{"formula": "cerium monoantimonide", "sg": "#123", "xc": "r2SCAN+rVV10", "E_form [eV/atom]": -1.10, "lab value": "CeSb (Fm-3m): formation enthalpy = -252 kJ/mol (calorimetry)"}
{"formula": "Al2InPt9", "sg": "#123", "xc": "r2SCAN", "E_form [eV/atom]": -0.62}
{"formula": "Sr2CaLa", "sg": "P4mm", "xc": "r2SCAN", "E_form [eV/atom]": 0.07}
{"formula": "Pt5Ni4", "sg": "#139", "xc": "r2SCAN", "E_form [eV/atom]": -0.09}
{"formula": "Pu2HBr3", "sg": "#12", "xc": "r2SCAN+U", "E_form [eV/atom]": -1.52}
{"formula": "Ba2TaAs3", "sg": "Cmcm", "xc": "r2SCAN+rVV10", "E_form [eV/atom]": -1.11}
{"formula": "IrTiLiSi", "sg": "#216", "xc": "r2SCAN", "E_form [eV/atom]": -0.92}
{"formula": "Ru3UTl2O12", "sg": "#1", "xc": "r2SCAN", "E_form [eV/atom]": -1.49}
{"formula": "V3Nb3Sb2", "sg": "#25", "xc": "r2SCAN", "E_form [eV/atom]": -0.25}
{"formula": "TiMgAg2S4", "sg": "#82", "xc": "r2SCAN", "E_form [eV/atom]": -1.00}
{"formula": "AlSc5", "sg": "#8", "xc": "r2SCAN", "E_form [eV/atom]": -0.12}
{"formula": "cobalt diselenide", "sg": "#12", "xc": "r2SCAN", "E_form [eV/atom]": -0.32, "lab value": "CoSe2 (phase not stated): formation enthalpy = -105.5 kJ/mol (298 K)"}
{"formula": "Ga2RhMg", "sg": "#14", "xc": "r2SCAN", "E_form [eV/atom]": -0.57}
{"formula": "RuLiCs2Br6", "sg": "#164", "xc": "r2SCAN+rVV10", "E_form [eV/atom]": -1.39}
{"formula": "Ba2RhAu3Sn4", "sg": "P-4m2", "xc": "r2SCAN", "E_form [eV/atom]": -0.62}
{"formula": "Cr5SrSe8", "sg": "#8", "xc": "r2SCAN", "E_form [eV/atom]": -1.00}
{"formula": "PdBa2Sb2", "sg": "#12", "xc": "r2SCAN+rVV10", "E_form [eV/atom]": -1.08}
{"formula": "ZnCu3Hf", "sg": "#11", "xc": "r2SCAN", "E_form [eV/atom]": -0.14}
{"formula": "ZnAgSrGe2", "sg": "#119", "xc": "r2SCAN", "E_form [eV/atom]": -0.40}
{"formula": "Y2Ir3AuGa4", "sg": "P-4m2", "xc": "r2SCAN", "E_form [eV/atom]": -0.74}
{"formula": "C20H22Cl2CuN2O2", "sg": "#2", "xc": "r2SCAN+rVV10", "E_form [eV/atom]": -0.14}
{"formula": "VRb3O3Se", "sg": "#161", "xc": "r2SCAN+rVV10", "E_form [eV/atom]": -2.15}
{"formula": "AuPtCa4", "sg": "#15", "xc": "r2SCAN", "E_form [eV/atom]": -0.71}
{"formula": "SnAl7Sr2", "sg": "#115", "xc": "r2SCAN", "E_form [eV/atom]": -0.24}
{"formula": "Al5Cu3La2", "sg": "#72", "xc": "r2SCAN", "E_form [eV/atom]": -0.46}
{"formula": "Dy3ONS2", "sg": "C2/m", "xc": "r2SCAN", "E_form [eV/atom]": -2.72}
{"formula": "Zn5Ir3", "sg": "#65", "xc": "r2SCAN", "E_form [eV/atom]": -0.23}
{"formula": "SnNaCsI6", "sg": "#149", "xc": "r2SCAN+rVV10", "E_form [eV/atom]": -0.88}
{"formula": "Cu3Pd2Ni", "sg": "#2", "xc": "r2SCAN", "E_form [eV/atom]": -0.03}
{"formula": "Sn2Ag4Sr3", "sg": "#12", "xc": "r2SCAN", "E_form [eV/atom]": -0.41}
{"formula": "CaMg2BiAs", "sg": "P3m1", "xc": "r2SCAN+rVV10", "E_form [eV/atom]": -0.88}
{"formula": "ZrMgLa2", "sg": "#123", "xc": "r2SCAN", "E_form [eV/atom]": 0.06}